How well do first-principles methods describe A-site-ordered spinel CuInCr4S8?

Lattice constant a
- calculated, GGA-PBEsol: 9.962 Å
- calculated, r²SCAN: 10.1 Å
- calculated, GGA-PBE: 10.12 Å
- experiment: 10.06 Å (A-site ordered cubic spinel, 300 K, synchrotron powder XRD)